First-principles data

| Compound | Space group | System | experimental value | Functional | Remark | Result |
|---|---|---|---|---|---|---|
| GeHfO₄ | C222₁, No. 20 | - | - | HSE06 hybrid DFT | - | E_f -2.5 eV per atom |
| Nb₃Co₂Cu | P3̄m1, No. 164 | - | - | optB88-vdW | - | calculated energy band gap 0.0 eV |
| Mg₂Pd₃As | R3̄m, No. 166 | - | - | r2SCAN meta-GGA | - | mean atomic volume 17 Å3/atom |
| VPd6In | P4/mmm | - | - | DFT (PBEsol) | - | net magnetization 0.0 μ_B/atom |
| Ti₂SnO₆ | Ima2, No. 46 | - | - | MS0 | - | m_e* 1.27 mₑ |
| In₄P₂AsSb | P3m1, No. 156 | (0001)-plane biaxial strain: -3%, cell clamped out of plane | - | GFN1-xTB (tight binding) | - | ΔE vs. the undeformed cell 21.91 meV atom⁻¹; half-trace of the in-plane stress tensor (compression negative) -4.365 GPa |
| CdAsSe₃ | R3̄, No. 148 | fixed CdPSe₃ cell | - | HSE06+D3(BJ) | - | calculated energy band gap 1.9 eV |
| TlPS₂TeSe | P1, No. 1 | - | - | DFT-LDA | - | calculated energy band gap 0.4 eV |
| ordered Sn₀.₁₈₇₅Si₀.₃₁₂₅Ge₀.₅ | R3m, No. 160 | - | - | DFT (PBEsol) | - | Debye characteristic temperature from elastic data 340.8 K |
| In₃Ga₅Se₅S₃ | P3m1, No. 156 | under an applied pressure of 3 GPa | - | r2SCAN+D3(BJ) | - | softest optical mode frequency at q = 0 (negative if unstable) 19.07 cm^-1 |
| MgInGa4Se8 | F-43m | - | - | WC | - | E_f -0.6 eV per atom |
| Sn₂Ge₃S₂Te₃ | Cm, No. 8 | uniaxial strain ε = -1% along [100] | - | DFT (PBEsol) | - | ΔE vs. the undeformed cell 0.357 meV atom⁻¹; uniaxial stress (tension positive) -0.457 GPa |
| Li2SrSe2 | P-3m1 | - | - | AFQMC | - | cohesive energy of the solid 3.842 eV per atom |
| CuAg₂SbTe₄ | Cmmm, No. 65 | - | - | DFT-LDA | - | calculated energy band gap 0.0 eV |
| MgTi₂Au₃ | P4/mmm, No. 123 | - | - | DFT (PBEsol) | - | net magnetization 0.2 μ_B/atom |
| TiCo₂Al₃ | P4/mmm, No. 123 | - | - | HSE06 hybrid DFT | - | calculated energy band gap 0.0 eV |
| Rh2PdZn3 | P4/mmm | +1% biaxial strain in the (100) plane | - | PET-OMat-S (machine-learned potential) | - | softest optical mode frequency at q = 0 (negative if unstable) 95.61 cm^-1 |
| BaMg2S3 | Immm | - | - | GW (G0W0 from PBEsol) | - | calculated energy band gap 3.2 eV |
| CuAlCl4 | I-4 | - | - | rVV10 | doubtful: it relaxed to a cell whose proportions differ from the given one's by over 8% | E_f -1.4 eV per atom |
| BaTaO3 | Pm-3m | - | - | r2SCAN meta-GGA | - | mean atomic volume 14 Å3/atom |
| MgIn₂Te₄ | I4/m, No. 87 | - | - | mBEEF | - | calculated energy band gap 1.3 eV |
| MgNi3S4 | P-43m | - | - | MACE-MPA-0 (machine-learned potential) | - | softest optical mode frequency at q = 0 (negative if unstable) 87.68 cm^-1 |
| Zn₂SiO₄-III | - | - | Zn2SiO4 (R-3): volume = 12.42 Å³/atom (diffraction) | PET-OMat-S+D3(BJ) (machine-learned potential) | - | mean atomic volume 13 Å3/atom |
| Si₅C | P6̄m2, No. 187 | ε = -3% along [11̄00], all other strain components zero | - | WC | - | near-Fermi-level density of states (DOS, window half-width ≈ 0.4 eV) 0.139 states/eV per atom |
| ordered Zr₂Ge₀.₅Si₀.₅ | I422, No. 97 | - | - | MS-B86bl | - | near-Fermi-level density of states (DOS, window half-width ≈ 0.2 eV) 0.484 states/eV per atom |
| BaW₂O₆ | C2/m, No. 12 | - | - | HISS+SOC | - | calculated energy band gap 3.0 eV |
| 2H-WTe₂ | P6₃/mmc, No. 194 | uniaxial strain ε = -0.8% along [0001] | WTe2 (1T' monolayer, Pmn21): band gap = 0.06 eV (monolayer, film, ARPES) | HSE06 hybrid DFT | - | calculated energy band gap 1.2 eV |
| L10 VPt | - | uniaxial strain ε = +2% along [001] | unstrained VPt (P4/mmm): volume = 14.08 Å³/atom (diffraction) | optB88-vdW | - | mean atomic volume 15 Å3/atom |
| half-Heusler ZrRhSb | - | under biaxial strain of +1% in the (110) plane | - | HSE06 hybrid DFT | - | calculated energy band gap 1.4 eV |
| HgCu₄ | I4/m, No. 87 | uniaxial strain ε = +1% along [110] | - | r2SCAN meta-GGA | - | c 3.670 angstrom; density 11.32 g/cm^3; mean NN distance 2.567 angstrom; minimum first-shell coordination distance d_min of Cu 2.538 angstrom; longest Cu bond length in the first coordination shell 2.806 angstrom; ⟨ε_⊥⟩ -0.394 % |
| Rh₄S₃OCl₄ | P3m1, No. 156 | - | - | HSE06 hybrid DFT | doubtful: it includes the strain energy of another functional's geometry | E_f -0.7 eV per atom |
| AgCd₂GaTe₄ | Pmn2₁, No. 31 | - | - | DFT (PBEsol) | - | E_f -0.3 eV per atom |